DFT results

Task: estimate the r2SCAN result for the (11-20) surface of TiNbCN [R3m] (6.1 Å film).
Answer: density of states within about 0.2 eV of the Fermi level 0.436 states/eV per atom

Q: What does PBEsol give for an Ag atom occupying a Si lattice site (6-fold site) in SnSi₃O₈ [Immm, orthorhombic] (1 out of 12) (remark: doubtful: it includes the strain energy of another functional's geometry)?
A: The substitution energy is 9.76 eV.

Task: estimate the PBE result for a (112̄0) slab of AgGaO₂ (silver gallate) [P3m1, trigonal] (thickness t = 4.8 Å) (remark: doubtful: the cells may differ in a second way, such as a distortion that only some of them made, so their differences needn't come from the stated change).
Answer: electron affinity 5.09 eV

Task: estimate the LDA result for CaGe [Cmcm, orthorhombic] (remark: doubtful).
Answer: mean Fermi velocity 3.787 10⁵ m/s

Task: estimate the MACE-MPA-0 (machine-learned potential) result for GeC₇ [P4̄3m, cubic].
Answer: volume 7.1 Å³ per atom

Q: What does PET-MAD-S 1.6 (machine-learned potential) give for a neutral vacant Y site in LaYNi₂C₄ [Pmm2, orthorhombic] (vs. pure elements, 32 atoms/cell)?
A: The formation energy is 3.24 eV.

Q: What does LDA give for Co₂Pd [P3̄m1, trigonal]?
A: The volume is 11.7 Å³ per atom.

Q: What does r2SCAN give for Heusler Ni2MnSn [Fm-3m]?
A: The density of states within about 0.2 eV of the Fermi level is 0.501 states/eV per atom, the mean Fermi velocity is 5.797 10⁵ m/s, the spin polarisation near the Fermi level is -22.09 % and the largest spin moment on one atom is 3.840 μB.

Task: estimate the r2SCAN+D3(BJ) result for Hg₂Zn₂Se₂TeS [R3m, rhombohedral].
Answer: formation energy -0.44 eV per atom

Task: estimate the PBEsol result for a (101̄0) slab of TiMoN₂ [P3̄m1, trigonal] (thickness t = 9.8 Å).
Answer: surface energy 2.21 J/m²

Q: What does MACE-MPA-0 (machine-learned potential) give for a (112̄0) slab of VReB₄ [P6̄m2, hexagonal] (thickness t = 7.1 Å)?
A: The surface energy is 2.76 J/m².

Task: estimate the PBE result for NbV₅Ga₂ [P4̄m2, tetragonal].
Answer: formation energy -0.15 eV per atom

Q: What does PET-OMat-S+D3(BJ) (machine-learned potential) give for In₃GaAlP₄As [Cm, monoclinic]?
A: The formation energy is -0.28 eV per atom.

Task: estimate the rev-vdW-DF2 result for the (100) surface of LiSiNO [Pca21] (5.2 Å film) (remark: doubtful: it includes the strain energy of another functional's geometry).
Answer: surface energy 1.58 J/m²

Task: estimate the LDA result for a (1 0 0) slab of orthorhombic cobalt monophosphide (thickness t = 7.5 Å) (remark: doubtful: it includes the strain energy of another functional's geometry).
Answer: surface energy 2.76 J/m²

Q: What does PBE give for the (110) surface of MnSb4 [C2/m] (7.9 Å film)?
A: The density of states within about 0.2 eV of the Fermi level is 0.547 states/eV per atom, the spin polarisation near the Fermi level is 10.15 % and the largest spin moment on one atom is 3.426 μB.

Q: What does PBE give for Ga₃AlN₄ [Cm, monoclinic]?
A: The shortest distance between two atoms is 1.910 Å.

Task: estimate the PBEsol result for the (110) surface of NiAl4 [I4/m] (4.3 Å film).
Answer: theoretical band gap 0.00 eV

Measurements on PbO (P4/nmm) find a band gap of 1.94 eV (an indirect gap, at 300 K, by optical absorption, on a single crystal).
Q: What does LDA give for α-PbO [P4/nmm]?
A: The theoretical band gap is 1.26 eV.

Task: estimate the PBEsol result for the (110) surface of HgTe [F-43m] (6.9 Å film).
Answer: surface energy 0.21 J/m²

Q: What does PBEsol give for a neutral Zn-on-Ag antisite defect in ZnAg₃ [P6₃/mmc, hexagonal] (calculated in a cell of 24 atoms) (remark: doubtful)?
A: The density of states within about 0.4 eV of the Fermi level is 0.258 states/eV per atom.

Task: estimate the PET-MAD-S 1.6 (machine-learned potential) result for Mg₄Ge₂SnSiN₈ [P1, triclinic].
Answer: bulk modulus 152 GPa

Task: estimate the PBEsol result for a neutral vacant Ba site (site 1 of 2) in 4H-barium manganese trioxide (calculated in a cell of 40 atoms) (remark: not the ground state).
Answer: net spin moment of the cell 22 μB and largest spin moment on one atom 2.289 μB

Task: estimate the HSE06+D3(BJ) result for a (112̄0) slab of InGa₂As₂Sb [P3m1, trigonal] (thickness t = 4.3 Å).
Answer: theoretical band gap 2.07 eV

In the lab, ZrSSe (P-3m1) shows a band gap of 1.46 eV (single crystal, n-type, approximate).
Q: What does HSE06@PBE give for ZrSSe [P3m1, trigonal]?
A: The theoretical band gap is 1.30 eV.

As measured, HfO2 (phase not stated) has a smallest direct gap of 5.9 eV.
Q: What does PBE give for rutile hafnium dioxide?
A: The theoretical smallest direct gap is 3.860 eV.

Task: estimate the PET-OMat-S+D3(BJ) (machine-learned potential) result for neutral interstitial P in AlBNP [R3m, rhombohedral] (vs. pure elements, 28 atoms/cell).
Answer: formation energy 5.06 eV

Q: What does optB88-vdW give for Sc₅InY₂N₈ [Pm, monoclinic] (remark: doubtful: it includes the strain energy of another functional's geometry)?
A: The formation energy is -2.03 eV per atom.

Task: estimate the LDA result for a (112̄0) slab of NiZnSn₂ [P3̄m1, trigonal] (thickness t = 4.2 Å) (remark: doubtful: it includes the strain energy of another functional's geometry).
Answer: surface energy 1.06 J/m²

Q: What does PBE+D3(BJ) give for neutral interstitial F in PtSeTe [P3m1, trigonal] (vs. pure elements, 27 atoms/cell)?
A: The formation energy is -0.48 eV.

Q: What does SevenNet-l3i5+D3(BJ) (machine-learned potential) give for a neutral Mo-on-W antisite defect in WMoSe₄ [P6̄m2, hexagonal] (vs. pure elements, 24 atoms/cell)?
A: The formation energy is -0.34 eV.

Q: What does rev-vdW-DF2 give for a neutral vacant Te site in a sheet of WSeTe (calculated in a cell of 36 atoms)?
A: The theoretical widest gap near the Fermi level is 1.078 eV and the theoretical gap between filled and empty levels is 1.078 eV.